First-principles data

At the DFT (r2SCAN) level, Sn3GaPt12 (space group P4/mmm, #123) shows a lattice parameter a of 4.000 angstrom and a c lattice constant of 15.96 angstrom. At the DFT (r2SCAN) level, Fe substituting for Rh in CrRh3 (space group Pm-3m) (1 in 24) (remark: doubtful) shows a lattice parameter a of 3.786 angstrom, a mean dopant–neighbour distance over the 12 closest atoms of 2.681 angstrom and a relative change in volume per atom of 0.026 %. According to DFT (r2SCAN), Zn4IrY5 (space group P4/mmm, #123) has a lattice parameter a of 3.530 angstrom and a c lattice constant of 17.71 angstrom. At the DFT (r2SCAN) level, Au_Co in L10 PtCo (space group P4/mmm, #123) (1 in 16) shows a lattice parameter a of 2.704 angstrom, a c lattice constant of 3.724 angstrom, a mean dopant–neighbour distance over the 12 closest atoms of 2.741 angstrom and a relative change in volume per atom of 1.988 %. At the r2SCAN+D3(BJ) level, Sr_Na in Na2H6PtO6 (space group P-3, #147) (25% Sr) shows a lattice parameter a of 5.892 angstrom, a c lattice constant of 4.574 angstrom, a mean dopant–neighbour distance over the 6 closest atoms of 2.461 angstrom and a relative change in volume per atom of 5.402 %. At the DFT (r2SCAN) level, Hf_Zn in ZnCu2GeTe4 (space group I-42m, #121) (1 in 4) shows a lattice parameter a of 6.084 angstrom, a c lattice constant of 12.06 angstrom, a mean dopant–neighbour distance over the 4 closest atoms of 2.737 angstrom and a relative change in volume per atom of 2.479 %. According to DFT (r2SCAN), Cd_Ti in L12 titanium trialuminide (11.1% Cd) has a lattice parameter a of 3.978 angstrom, a mean dopant–neighbour distance over the 12 closest atoms of 2.847 angstrom and a relative change in volume per atom of 1.649 %. At the DFT (r2SCAN) level, tetraberyllium boride (space group P4/nmm, #129) shows a lattice parameter a of 3.344 angstrom, a c lattice constant of 7.024 angstrom, a crystal density of 1.982 g/cc, a ⟨d_NN⟩ of 1.980 angstrom and a shortest interatomic distance d_min of 1.924 angstrom. In experiments on Be4B (P4/nmm), a = 3.369, c = 7.05 Å (diffraction) and the density is 1.94 g/cm³ (tetragonal, theoretical density).